Y2WO6 (P212121): calculated and measured properties

Volume. Calculations give 12.95 Å³/atom with HSE06, 12.87 Å³/atom with r²SCAN+rVV10 and 13 Å³/atom with r2SCAN. Experiment gives 12.98 Å³/atom (diffraction).